DFT results

compound & space group & case & functional & remark & result & measured \\
\hline
Al$_{5}$Ni$_{2}$ & R$\bar{3}$m & - & GGA-PBE & - & electronic density of states near the Fermi level (within about 0.4 eV) 0.409 states/eV per atom & - \\
NiSi$_{2}$Ti & Pmmm & Ta substituting for Ti (Ta$_{Ti}$), doped with 25% tantalum and biaxially strained by +1.5% in the (010) plane (tetragonal {110}) & LDA (VWN) & - & electronic density of states near the Fermi level (within about 0.4 eV) 0.504 states/eV per atom & - \\
NbC & I4/mmm & neutral B interstitial, under +1.6% of biaxial strain in the (001) plane, 32-atom cell & rSCAN & - & electronic density of states near the Fermi level (within about 0.4 eV) 0.340 states/eV per atom & - \\
AlSbV$_{6}$ & Pm$\bar{3}$ & - & GGA-PBE & - & electronic density of states near the Fermi level (within about 0.4 eV) 1.205 states/eV per atom & - \\
GeMoSi & I4mm & neutral Ge on the Mo site (Ge$_{Mo}$), 27-atom supercell & DFT-LDA & - & electronic density of states near the Fermi level (within about 0.4 eV) 0.284 states/eV per atom & - \\
Fe2AlB2 & Cmmm & - & GGA-PBE & - & electronic density of states near the Fermi level (within about 0.4 eV) 0.469 states/eV per atom; spin polarisation near the Fermi level -5.27 %; largest local spin magnetic moment μ$_{spin}$ 1.228 Bohr magnetons & ordered moment 1.22 μB (for Fe, 5 K, SQUID saturation magnetization per Fe atom) \\
ordered TiSi$_{0.875}$Ge$_{0.125}$ & P2/m & neutral Si vacancy defect (Vac$_{Si}$) (site 3 of 5), 32-atom supercell & GGA-PBE & - & electronic density of states near the Fermi level (within about 0.4 eV) 0.689 states/eV per atom & - \\
Ag$_{6}$InSn & P4/mmm & - & AM05 & - & electronic density of states near the Fermi level (within about 0.4 eV) 0.308 states/eV per atom & - \\
fluorite-type CoSi$_{2}$ & - & As substituting for Si (As$_{Si}$), site fraction 1/16 & DFT-LDA & - & electronic density of states near the Fermi level (within about 0.4 eV) 0.351 states/eV per atom & - \\
CGe$_{3}$Si$_{2}$ & Cm & neutral Si vacancy defect (Vac$_{Si}$) (next to 1 C), 36-atom supercell & PBEsol+D3(BJ) & - & electronic density of states near the Fermi level (within about 0.4 eV) 0.199 states/eV per atom & - \\
Fe$_{6}$PdPt & P4/mmm & neutral Pt on the Pd site (Pt$_{Pd}$), 32-atom supercell & r²SCAN & - & electronic density of states near the Fermi level (within about 0.4 eV) 0.833 states/eV per atom; spin polarisation near the Fermi level -71.25 %; total magnetization of the cell 72.64 Bohr magnetons; largest local spin magnetic moment μ$_{spin}$ 3.031 Bohr magnetons & - \\
Ta2Nb4C3 & Cm & neutral Ta vacancy (site 2 of 2), 27-atom cell & DFT-LDA & - & electronic density of states near the Fermi level (within about 0.4 eV) 0.511 states/eV per atom & - \\
PtRu$_{3}$ & Pm$\bar{3}$m & neutral Pt vacancy defect (Vac$_{Pt}$), 32-atom supercell & GGA-PBEsol & - & electronic density of states near the Fermi level (within about 0.4 eV) 1.142 states/eV per atom & - \\
ordered Sn$_{0.5}$Ge$_{0.5}$ & Imm2 & As substituting for Ge (As$_{Ge}$) (site 2 of 5), with 20% arsenic & r2SCAN+rVV10 & - & electronic density of states near the Fermi level (within about 0.4 eV) 0.263 states/eV per atom & - \\
AgPt$_{2}$Zn & P4/mmm & - & DFT-LDA & - & electronic density of states near the Fermi level (within about 0.4 eV) 0.478 states/eV per atom & - \\
NbMo3CN3 & P3m1 & neutral Nb-on-Mo antisite (site 1 of 3), 32-atom cell & rev-vdW-DF2 & doubtful: the average over energy may be far from the value at the Fermi level itself, and can even change the other way & electronic density of states near the Fermi level (within about 0.4 eV) 0.346 states/eV per atom & - \\